Calculated properties

SnGe₃Se₃Te (Pm), under biaxial strain of -1.6% in the (001) plane by rVV10 -> atomic volume 26.9 Å3/atom
NbV₃CN₃ (P3m1) by r2SCAN+D3(BJ)-ATM -> atomic volume 9.2 Å3/atom
Cu2Ag (Fd-3m) by DFT (PBEsol) -> atomic volume 13.3 Å3/atom
Cu₃O (P3̄1m), external pressure of 6 GPa by DFT (PBEsol) -> atomic volume 10.2 Å3/atom
Mg₂CdZnO₄ (P4̄2m) by SevenNet-0 (machine-learned potential) -> atomic volume 13.5 Å3/atom
GaAlTeS (P3m1) by HSE06+D3(BJ) -> atomic volume 24.8 Å3/atom
ordered PtSe₁.₂Te₀.₈ (P3m1) by r2SCAN+D3(BJ) -> atomic volume 22.1 Å3/atom
CsH₂I (Pmmn) by SevenNet-l3i5+D3(BJ) (machine-learned potential) -> atomic volume 29.7 Å3/atom
ordered W₁.₅Mo₁.₅Al (Pmm2) by r2SCAN+D3(BJ)+SOC -> atomic volume 15.1 Å3/atom
TaGa (Cmcm) by DFT (PBEsol) -> atomic volume 16.0 Å3/atom
In₃GaSe₂S₂ (R3m) by optB88-vdW -> atomic volume 27.6 Å3/atom
W₅Ag (Cmmm) by BLYP -> atomic volume 17.0 Å3/atom
beta1-Cu3Al (Fm-3m) by MS-PBEl -> atomic volume 12.1 Å3/atom
InGaPSb (R3m) by hybrid DFT (HSE06) -> atomic volume 27.4 Å3/atom
chalcopyrite ZnSnP₂ (I4̄2d), -0.8% uniaxial deformation along [001] by PET-OMat-S (machine-learned potential) -> atomic volume 23.2 Å3/atom
LiCdPTe₄ (I4̄), -1.6% uniaxial deformation along [110] by hybrid DFT (HSE06) -> atomic volume 34.1 Å3/atom
CdZn₃Se₃Te (Pmm2), +1.2% uniaxial deformation along [010] by DFT (PBEsol) -> atomic volume 25.2 Å3/atom
SrAgRhH₆ (F4̄3m) by PET-OMAD-S (machine-learned potential) -> atomic volume 10.1 Å3/atom
SrCu₂In₂ (I4/mmm) by DFT (r2SCAN) -> atomic volume 22.1 Å3/atom
ordered Ta₅Mo₀.₅W₀.₅ (C2/m) by DFT (PBEsol) -> atomic volume 17.2 Å3/atom
W2Mo2S7Se (P3m1) by HSE06+D3(BJ) -> atomic volume 17.0 Å3/atom
PdNiBi (P-62m) by DFT (PBEsol) -> atomic volume 17.2 Å3/atom
Nb₃HfCN₃ (I4mm) by hybrid DFT (HSE06) -> atomic volume 10.9 Å3/atom
B4Al3NP6 (R3m) by DFT (PBEsol) -> atomic volume 13.7 Å3/atom
MgSiO3 post-perovskite (Cmcm), +2% uniaxial strain along [010] by WC -> atomic volume 8.4 Å3/atom [experimental value: unstrained MgSiO3 (Pbca): volume = 10.39 Å³/atom (diffraction)]
cubic SrTiO3 (Pm-3m) by rigid-ion Morse (force field) -> atomic volume 12.1 Å3/atom [experimental value: volume = 11.91 Å³/atom (diffraction)]
Ba₂CuO₃ (Immm), -1% uniaxial deformation along [001] by hybrid DFT (HSE06) -> atomic volume 16.9 Å3/atom
Cs₂CaCd₂Se₄ (C2/m), under biaxial strain of -1% in the (010) plane by DFT (r2SCAN) -> atomic volume 32.0 Å3/atom
Zn5Se4Te (I-4m2), -1% biaxial strain in the (100) plane by hybrid DFT (HSE06) -> atomic volume 24.0 Å3/atom
MgHg3SSe2Te (Cm), -2.4% biaxial strain in the (100) plane by SevenNet-l3i5+D3(BJ) (machine-learned potential) -> atomic volume 28.3 Å3/atom
SrB₂Te₄ (Cccm) by PET-OMAD-S+D3(BJ) (machine-learned potential) -> atomic volume 25.6 Å3/atom
SrMg₂H₆ (P4/mmm), external pressure of 8 GPa by hybrid DFT (HSE06) -> atomic volume 11.0 Å3/atom